DFT results

With rev-vdW-DF2, we obtain for trigonal Bi2GeSb2Se7 (space group P-3m1) a formation energy of -0.32 eV per atom.
With PBEsol, we obtain for CdZn7S6Te2 (space group P3m1) (+1% biaxial strain in the (11-20) plane) a strain normal to the (11-20) plane of -0.838 %.
With MS2, we obtain for face-centered cubic Ta a density of states within about 0.2 eV of the Fermi level of 1.178 states/eV per atom, a mean Fermi velocity of 5.795 10⁵ m/s and an energy relative to the bcc structure of 267.9 meV/atom.
Calculations on Ge11Sn (space group P3m1) with SevenNet-0 (machine-learned potential) yield a formation energy of 0.02 eV per atom.
With PBE, we obtain for trigonal LuO3Sc (space group P3m1) (under biaxial strain of +2.4% in the (0001) plane) a calculated smallest direct gap of 3.885 eV.
With r2SCAN, we obtain for rhombohedral C4Hf6N3Nb (space group R3m) (under biaxial strain of -2% in the (11-20) plane) a volume of 11.7 Å³ per atom.
Calculations on tetragonal O4SiZr (space group P-4m2) with PBEsol yield a calculated smallest direct gap of 2.285 eV.
Calculations on cubic BLaPd3 (space group Pm-3m) (8 GPa) with r2SCAN yield a lattice constant a of 4.317 Å, a density of 9.681 g/cm³, a mean distance to the nearest neighbour of 2.337 Å, a shortest distance from Pd to its first shell of neighbours of 2.158 Å, a longest distance from Pd to its first shell of neighbours of 2.158 Å and a change in volume of -5.064 %. In experiments on BLaPd3 (Pm-3m) at ambient pressure, a = 4.229 Å (diffraction).